B11 TiAu (P4/nmm)
functional: DFT-r2SCAN
atomic volume: 17 Å³ per atom
expt.: TiAu (Pm-3m): volume = 17.23 Å³/atom (diffraction)

Rh3Mg2In (P4/mmm)
functional: DFT-HSE06
density of states N(E) averaged over approximately EF ± 0.4 eV: 0.323 states/eV per atom